With DFT-PBEsol, we obtain for MnSe [P63/mmc] (remark: not the ground state) a V/N of 18 Å3/atom. Experimentally, MnSe (P63mc) has a volume of 24.70 Å³/atom (diffraction). Calculations on Ta2VC3 (0 0 1) [Immm] (d_slab = 18.6 Å) with DFT-PBE yield an avg. NN distance rNN of 2.146 angstrom, a slab thickness between the outermost nuclei of 17.01 angstrom and a shortest interatomic contact of 2.068 angstrom. With MS2, we obtain for InGaAl2Se6 [R3] a calculated largest spacing between adjacent energy levels near the Fermi level of 0.698 eV and a calculated electronic gap between occupied and empty levels of 0.698 eV. With HSE06@PBE, we obtain for a two-dimensional crystal of ordered Mo0.75W0.25Se2 a calculated energy gap of 2.0 eV. With HSE06@PBE, we obtain for AlInGa4P4As2 (0 1 0) [Cm] (d_slab = 11.9 Å) an ionization energy of 5.6 eV. Calculations on EuAg2Au3 [P6/mmm] with DFT-PBEsol yield a net spin moment of 1.2 μB/atom. With TPSS, we obtain for GaAlSb2 [P-4m2] a V/N of 30 Å3/atom. Calculations on Ge [P63/mmc] with WC yield a density of states N(E) averaged over approximately EF ± 0.2 eV of 0.434 states/eV per atom and a mean Fermi velocity ⟨vF⟩ of 12.64 10⁵ m/s. Calculations on TaNbO5 (1 0 0) [Pmn21] (d_slab = 7.7 Å) with DFT-PBEsol yield an ionization energy of 6.5 eV. With WC+SOC, we obtain for rock salt HfC (0 0 1) [Fm-3m] (d_slab = 13.9 Å) a work function φ of 4.1 eV. In experiments on HfC (Fm-3m), the work function is 4.63 eV. With DFT-r2SCAN, we obtain for a neutral Mg-on-Zn antisite (site 3 of 4) in MgZn7O8 [Amm2] (32-atom cell) a mean outward NN displacement Δr around the defect of -0.010 angstrom and a maximum atomic displacement in the host lattice of 0.017 angstrom. Calculations on ordered NiSi0.5Ge0.5 (0 1 0) [Pmc21] (d_slab = 5.7 Å) with DFT-PBE yield an avg. NN distance rNN of 2.285 angstrom, a slab thickness between the outermost nuclei of 4.189 angstrom and a shortest interatomic contact of 2.241 angstrom. With rVV10, we obtain for a sheet of SnGeBi4Te8 [P-1] (1 layer) an EA of 4.5 eV. With DFT-PBEsol, we obtain for TaMoC2 (1 0 0) [Imm2] (d_slab = 5.9 Å) a density of states N(E) averaged over approximately EF ± 0.2 eV of 0.503 states/eV per atom. Calculations on a sheet of Th2SeS5 [Pm] (2 layers) with r²SCAN+D3(BJ) (remark: doubtful) yield an ionization energy of 6.4 eV. With DFT-PBE, we obtain for a neutral native Al interstitial in CsAlO2 [Fd-3m] (calculated in a cell of 32 atoms) a maximum atomic displacement in the host lattice of 1.011 angstrom.